Simulation summary

compound; space group; system; method; remark; result; experimental value
rhombohedral ScCr2AlO6; R3, #146; -; PBEsol; -; "shear modulus (Hill average) 106.8 GPa; Young's modulus (Hill average) 276.4 GPa; elastic constant C11 368.1 GPa; elastic constant C12 170.8 GPa; elastic constant C13 155.4 GPa; elastic constant C33 323.2 GPa"; -
ZrTiS3Se; Cm; -; SCAN+rVV10; doubtful: it includes the strain energy of another functional's geometry; formation energy -1.61 eV per atom; -
monoclinic KLiCdSe2; C2/m, #12; -; PBEsol; -; "lowest optical phonon at the zone centre (negative if imaginary) 34.19 cm⁻¹; mean electronic relative permittivity 4.911; long-wavelength refractive index (mean over directions) 2.216"; -
hexagonal mercuric oxide; -; -1.5% (10-10) biaxial strain; rev-vdW-DF2; -; "energy relative to the unstrained cell 1.861 meV/atom; mean in-plane stress, positive in tension -1.032 GPa"; -
trigonal Mg3Hg3Se5Te; P3m1, #156; -; SG4; -; "shear modulus (Hill average) 12.88 GPa; Young's modulus (Hill average) 35.36 GPa; elastic constant C11 69.96 GPa; elastic constant C12 39.53 GPa; elastic constant C13 32.77 GPa; elastic constant C33 68.48 GPa"; -
trigonal La9Co2NiBi3; P-3m1, #164; -; r2SCAN; doubtful: the cells may differ in a second way, such as a distortion that only some of them made, so their differences needn't come from the stated change; density of states within about 0.4 eV of the Fermi level 0.927 states/eV per atom; -
monoclinic Zn4S2SeTe; Pm, #6; -; HSE06; -; formation energy -0.81 eV per atom; -
monoclinic Ga3Al2N3Sb2; Cm, #8; -; optB88-vdW; -; density of states within about 0.2 eV of the Fermi level 0.103 states/eV per atom; -
orthorhombic carbon ditelluride (CTe2); Pbcn, #60; -1.6% (001) biaxial strain; r²SCAN+D3(BJ); -; theoretical band gap 0.82 eV; -
hexagonal Cu2SnBi; P-6m2, #187; -; r2SCAN; -; "density 9.395 g/cm³; mean distance to the nearest neighbour 2.627 Å"; -
monoclinic MoTiTe4; P2/m, #10; at the lattice parameters of HfTiTe4; r²SCAN+rVV10; -; "mean distance to the nearest neighbour 2.794 Å; mean distance from the Mo site to its 6 nearest neighbours 2.801 Å"; -
Pb2Cd2ZnSe5; Cm; -; PBEsol; -; hole mass (harmonic mean over directions) 0.334 m_e; -
KBiHf2O6; R3; -; revTPSS; -; "hole mass (harmonic mean over directions) 3.500 m_e; median energy of the optical transitions 6.969 eV"; -
rhombohedral YCuO3; R-3c, #167; +0.8% (0001) biaxial strain; HSE12s; -; volume 10.5 Å³ per atom; -
Ta3Sn; Pm-3n; +2% uniaxial strain along [111]; r2SCAN; -; volume 18.7 Å³ per atom; unstrained Ta3Sn (Pm-3n): volume 18.36 Å³/atom (diffraction)
hexagonal MgCdZnTe3; P63mc, #186; -; PBEsol; -; formation energy -0.51 eV per atom; -